{"formula": "FeCoPtNi", "sg": "P2/m", "case": "+2% biaxial strain parallel to (100)", "xc": "vdW-DF-C09", "net spin moment [μB per atom]": 1.36, "lab value": "unstrained FeCoPtNi (alloy, Fm-3m): saturation moment per atom = 1.452 μB (50 K, isothermal magnetization)"}
{"formula": "CaTiGe2O7", "sg": "C2", "xc": "r2SCANh", "theoretical min. direct gap [eV]": 4.654}
{"formula": "Pt2AgNiSi4", "sg": "Pm", "xc": "MACE-MPA-0 (machine-learned potential)", "lowest zone-center optical phonon frequency (negative if imaginary) [cm^-1]": 46.63}
{"formula": "Zr5Mo2", "sg": "I4/mmm", "xc": "DFT-PBEsol", "elastic modulus C33 [GPa]": 142.1, "elastic modulus C44 [GPa]": 55.44, "VRH Poisson's ratio": 0.328, "polycrystalline longitudinal sound velocity [km/s]": 4.911, "isotropic aggregate VS [km/s]": 2.483, "Debye temperature (elastic) [K]": 305.1}
{"formula": "Na2ThSb2", "sg": "P-3m1", "xc": "hybrid DFT (HSE06)", "mean atomic volume [Å^3/atom]": 31.5}
{"formula": "NiSeO4", "sg": "Cmcm", "xc": "optPBE-vdW", "remark": "not the ground state", "mean atomic volume [Å^3/atom]": 12.0, "lab value": "volume = 11.58 Å³/atom (diffraction)"}
{"formula": "SrLiZnAs2", "sg": "I-4m2", "xc": "DFT (LDA)", "remark": "doubtful: it includes the strain energy of another functional's geometry", "ΔHf [eV atom⁻¹]": -0.78}
{"formula": "ZrTiPd2Si4", "sg": "Pm", "case": "+0.75% biaxial strain parallel to (001)", "xc": "DFT (r2SCAN)", "distance from titanium to the furthest atom in its first coordination sphere [Å]": 2.910, "strain component in the direction normal to (001) [%]": -1.244}
{"formula": "Co2Ni2Cu3", "sg": "Imm2", "case": "8 GPa", "xc": "hybrid DFT (HSE06)", "theoretical bandgap [eV]": 0.00}
{"formula": "X2-Sc2SiO5", "case": "+0.75% biaxial strain parallel to (001)", "xc": "hybrid DFT (HSE06)", "theoretical bandgap [eV]": 6.32}
{"formula": "NiPt", "sg": "P2/m", "case": "+3% uniaxial strain along [001], other dimensions held", "xc": "DFT-PBEsol", "net spin moment [μB per atom]": 0.51, "lab value": "unstrained NiPt (disordered, Fm-3m): saturation moment per atom = 0.25 μB (disordered, vibrating sample magnetometer)"}
{"formula": "YScCu2O4", "sg": "P-3m1", "xc": "DFT-PBEsol", "remark": "without LO-TO splitting", "ω_max(Γ) [cm^-1]": 734}